DFT results

Formula & Symmetry & Case & experiment & Method & Mean atomic volume [Å^3/atom] \\
\hline
Pd5AuSn2 & Amm2, orthorhombic & - & - & SevenNet-0 (machine-learned potential) & 17.0 \\
GeSi5 & P3m1, trigonal & - & - & DFT-PBEsol & 20.4 \\
Pt4Se7Te & Cm, monoclinic & (001) plane strained biaxially by -2.4% & - & r2SCAN+D3(BJ) & 20.6 \\
VNbO4 & Cmmm, orthorhombic & - & - & DFT-PBEsol & 10.8 \\
Cd2SeTe & P3m1 & -1% biaxial strain in the (11-20) plane & - & DFT (LDA) & 29.9 \\
CuPt7 & Fm-3m & +1% uniaxial strain along [110] & unstrained CuPt7 (Fm-3m): volume 14.77 Å³/atom (diffraction) & DFT-PBEsol & 14.7 \\
Zr2Al3C4 & P63/mmc & - & - & PET-MAD-S 1.6 (machine-learned potential) & 12.0 \\
Ca2Cu & Pnma, orthorhombic & +3.6% axial strain in the [100] direction & - & DFT-PBEsol & 29.4 \\
RbCl (rubidium chloride) & P6_3/mmc, hexagonal & - & RbCl (Fm-3m): volume 35.60 Å³/atom (diffraction) & PET-MAD-S 1.6 (machine-learned potential) & 44.6 \\
WMo & Amm2 & +1.5% uniaxial strain along [010] & - & EAM (force field) & 15.9 \\
GaAlAs2 & Pmc2_1, orthorhombic & - & - & GFN1-xTB (tight binding) & 22.8 \\
rock salt cesium fluoride & Fm-3m, cubic & - & volume 27.11 Å³/atom (diffraction) & DFT-PBEsol & 26.4 \\